Relaxed structures from a DFT study of interstitial P in GeO2 (P3121)

They can include metastable forms and reference structures, such as a clean host or a free molecule. Learned potentials proposed many of the starting structures, and made any amorphous part.

A periodic cell (Ge24O48P, charge +4, net moment 1 μB), relaxed in HSE06 with forces of up to 0.12 eV/Å left:
73
Lattice="-4.9875 -8.6387 0 -9.9751 0 0 0 0 -11.3487" pbc="T T T"
P -14.888 -8.52 -11.335
Ge -8.722 -6.174 -11.277
Ge -11.113 -2.007 -11.283
O -6.727 -0.437 -10.916
O -1.383 -0.224 -10.892
O -9.332 -4.614 -10.833
O -3.945 -4.428 -10.661
O -14.006 -7.878 -10.263
O -9.042 -7.278 -9.968
O -6.186 -2.93 -9.958
O -11.244 -2.901 -9.848
Ge -7.689 -0.231 -9.493
Ge -10.252 -4.272 -9.39
Ge -5.148 -4.201 -9.405
O -6.122 -5.577 -9.003
O -11.347 -5.546 -8.951
O -8.62 -1.551 -8.921
Ge -8.475 -8.094 -8.585
O -3.979 -1.099 -8.584
O -11.831 -8.187 -8.163
O -6.852 -8.019 -8.034
O -9.215 -4.031 -8.021
O -4.232 -3.854 -7.979
Ge -11.228 -6.654 -7.648
Ge -6.048 -6.541 -7.559
Ge -8.556 -2.519 -7.473
Ge -3.608 -2.356 -7.404
O -9.451 -7.059 -7.276
O -4.428 -6.852 -7.042
O -1.938 -2.586 -7.028
O -6.932 -2.783 -6.88
O -11.894 -6.114 -6.15
O -6.985 -5.93 -6.212
O -9.39 -1.731 -6.168
O -4.428 -1.875 -5.93
Ge -8.616 -6.3 -5.793
Ge -11.039 -1.936 -5.668
Ge -13.559 -6.26 -5.644
Ge -6.105 -2.009 -5.581
O -9.382 -4.815 -5.401
O -6.643 -0.431 -5.152
O -1.758 -0.408 -5.198
O -4.218 -4.721 -5.068
O -8.891 -7.424 -4.503
O -13.708 -7.31 -4.258
O -11.139 -2.959 -4.26
O -6.324 -3.1 -4.045
Ge -2.917 -0.107 -3.954
Ge -10.174 -4.35 -3.915
Ge -12.623 -8.578 -3.808
Ge -5.13 -4.429 -3.647
O -3.843 -1.477 -3.376
O -11.232 -5.566 -3.305
O -8.512 -1.366 -3.303
O -6.133 -5.733 -3.137
O -8.871 -4.08 -2.747
Ge -7.745 -2.787 -2.729
O -7.143 -8.315 -2.438
O -11.669 -8.185 -2.414
O -4.1 -3.959 -2.253
Ge -6.472 -6.855 -1.868
Ge -11.072 -6.63 -1.94
Ge -3.541 -2.268 -1.877
O -9.464 -6.826 -1.356
O -6.728 -2.832 -1.36
O -1.908 -2.589 -1.349
O -4.909 -7.537 -1.179
O -12.023 -5.888 -0.661
Ge -3.705 -5.385 -0.723
O -4.366 -1.63 -0.505
O -7.053 -6.071 -0.446
O -9.464 -1.326 -0.392
Ge -6.013 -1.947 -0.027
